{"compound": "GaIr4Y4", "space_group": "C2/m", "system": "neutral Ir(i), 27 atoms per supercell", "method": "r²SCAN+SOC", "N(E) within ~0.4 eV of EF [states/eV per atom]": 0.554}
{"compound": "rocksalt GaTe", "method": "LDA", "remark": "doubtful", "N(E) within ~0.4 eV of EF [states/eV per atom]": 0.465}
{"compound": "Cu3P2O8", "space_group": "R3", "method": "B1WC", "remark": "not the ground state", "theoretical HOMO-LUMO gap [eV]": 2.581, "maximum local spin moment [μB]": 0.709, "measured": "Cu3P2O8 (P-1): ordered moment 0.68 μB (for Cu)"}
{"compound": "Rh3Cr", "system": "(100)-cut slab, thickness of about 8 Å, with substitution of the outermost Cr by Ga", "method": "r²SCAN", "net magnetization [μB/atom]": 0.18}
{"compound": "C3NH5Br", "system": "I substituting for Br in a sheet, 16.7% I", "method": "HSE06", "remark": "doubtful: the cell isn't fully relaxed", "ionisation energy [eV]": 7.14}
{"compound": "Pb2SrTe3", "space_group": "P-3m1", "system": "(11-20) slab, 9.2 Å thick film", "method": "HSE06", "theoretical min. direct gap [eV]": 2.221}
{"compound": "Ga4PAs2Sb", "space_group": "I-4", "method": "r²SCAN", "theoretical band gap [eV]": 0.83}
{"compound": "Ca2GeP2", "space_group": "Cmc21", "system": "(1 0 0) slab, 5.7 Å thick film", "method": "WC", "workfunction [eV]": 2.98}
{"compound": "In6AlGa3P2As8", "space_group": "C2", "method": "r²SCAN", "E_f [eV atom⁻¹]": -0.41}
{"compound": "Zn5PtLa6", "space_group": "C2/m", "system": "neutral Zn(i), 36 atoms per supercell", "method": "HSE06", "N(E) within ~0.4 eV of EF [states/eV per atom]": 0.646}
{"compound": "AgAu5Sc6", "space_group": "Cmmm", "system": "(0 1 0) slab, 21.5 Å thick film", "method": "r²SCAN", "surface energy per unit area [J/m^2]": 1.20}
{"compound": "Ca2NF", "space_group": "Fd-3m", "system": "(0 0 1) slab, 9.9 Å thick film", "method": "HSE06", "surface energy per unit area [J/m^2]": 0.63}
{"compound": "InGaNAs", "space_group": "Cm", "system": "(010) surface, 9.2 Å film", "method": "r²SCAN+rVV10", "remark": "doubtful: the gap is so narrow that the bands may be crossed or inverted", "theoretical min. direct gap [eV]": 0.187}
{"compound": "BaMgAg", "space_group": "P4/nmm", "method": "SevenNet-l3i5 (machine-learned potential)", "cell volume per atom [Å³/atom]": 31.9}
{"compound": "ZnMgSe2", "space_group": "Cmmm", "method": "TASK", "conduction-band effective mass [mₑ]": 0.24}
{"compound": "stannite-type SnZnCu2Se4", "system": "Ru(Cu), substituted fraction x = 1/8", "method": "PET-OMat-S (machine-learned potential)", "substitution energy [eV]": 1.95}
{"compound": "La2Ni3AuAs4", "space_group": "P-4m2", "method": "PBEsol+DMFT", "maximum PM-phase persistent d-shell moment [μB]": 0.127, "largest instantaneous d-electron local moment [μB]": 0.994}
{"compound": "CdGePAs", "space_group": "I212121", "method": "HSE06", "E_f [eV atom⁻¹]": -0.16}
{"compound": "Y2CI2", "space_group": "P-3m1", "system": "2D sheet, 3L", "method": "rVV10", "energy of cleavage [J/m^2]": 0.35}
{"compound": "Zr5SnGe2", "space_group": "Fmmm", "system": "Al substituting for Ge, 1 in 8", "method": "r²SCAN+SOC", "substitution energy [eV]": 1.10}
{"compound": "V2PdTe6", "system": "Ir(V) in a sheet, substituted fraction x = 1/6", "method": "HSE06", "N(E) within ~0.4 eV of EF [states/eV per atom]": 0.238, "spin polarization near the Fermi level [%]": -3.08, "total magnetization of the cell [μB]": 7.953, "maximum local spin moment [μB]": 2.068}
{"compound": "Ti5Te4", "space_group": "I4/m", "method": "PBEsol", "N(E) within ~0.4 eV of EF [states/eV per atom]": 0.818}
{"compound": "Ba4SiCl4", "space_group": "C2/m", "system": "(0 1 0) slab, 9.3 Å thick film", "method": "r²SCAN+D3(BJ)-ATM", "EA [eV]": 1.64}
{"compound": "LaCu2Sb2", "space_group": "Cmme", "system": "As substituting for Sb (5-fold site), 1 in 12", "method": "PBEsol", "N(E) within ~0.4 eV of EF [states/eV per atom]": 0.315}